Calculated properties

Task: estimate the PET-OMat-S (machine-learned potential) result for theta-alumina (+1.6% [010] uniaxial strain).
Answer: energy relative to the unstrained cell 2.549 meV/atom and uniaxial stress, positive in tension 5.222 GPa

Task: estimate the DFT (LDA) result for SrCaZr2O6 in Imm2 (at 20 GPa).
Answer: lowest optical phonon at the zone centre (negative if imaginary) -101.1 cm⁻¹, mean electronic relative permittivity 4.707 and long-wavelength refractive index (mean over directions) 2.170

Task: estimate the SevenNet-0 (machine-learned potential) result for HfO6Sn3 in P4/mmm.
Answer: volume 14.1 Å³ per atom

Task: estimate the DFT-PBEsol result for Sn2GaTaO6 in P4/mmm (remark: doubtful).
Answer: hole mass (harmonic mean over directions) 0.391 m_e

When Ga5P4As (alloy, F-43m) is measured, the band gap is 2.2 eV (300 K).
Task: estimate the B3LYP result for Ga5P4As in R3m.
Answer: computed band gap 2.21 eV

Q: What does GW (G₀W₀@PBE) give for ScAl3N4 in Pm-3m?
A: The computed band gap is 3.55 eV.

Task: estimate the DFT-PBEsol result for Mg6S4SeTe in P3m1.
Answer: mean electron effective mass 0.23 electron masses

Task: estimate the CHGNet 0.3.0 (machine-learned potential) result for MoN2V in P-3m1.
Answer: lowest optical phonon at the zone centre (negative if imaginary) 69.37 cm⁻¹

Task: estimate the DFT-PBEsol result for HgMg3S3Se in P3m1.
Answer: hole mass (harmonic mean over directions) 0.405 m_e

When unstrained Li2O (Fm-3m) is measured, the band gap is 8.0 eV.
Q: What does HSE06@PBE give for antifluorite lithium oxide (+1.6% biaxial (111) strain at constant perpendicular cell length)?
A: The computed band gap is 6.58 eV.

Task: estimate the DFT-PBEsol result for lanarkite-type dilead molybdate.
Answer: mean electron effective mass 1.07 electron masses

Q: What does DFT-PBE give for CoAl (cobalt aluminide) in C2/m (+2% biaxial strain parallel to (010))?
A: The net magnetic moment is 0.15 μB per atom.

Task: estimate the HSE06@PBE result for GeO8SiZr2 in I-4 (-2% biaxial strain parallel to (100)).
Answer: computed smallest direct gap 6.199 eV

Task: estimate the DFT (LDA) result for a sheet of VTe2 (on the lattice of TaTe2).
Answer: largest spin moment on one atom 0.870 μB

Q: What does DFT-PBE give for PbZnTe2 in R-3m?
A: The volume is 29.1 Å³ per atom.

Task: estimate the AM05+U result for Li2MnO8V3 in R3m (2 GPa, relaxed from R3m).
Answer: net magnetic moment 0.57 μB per atom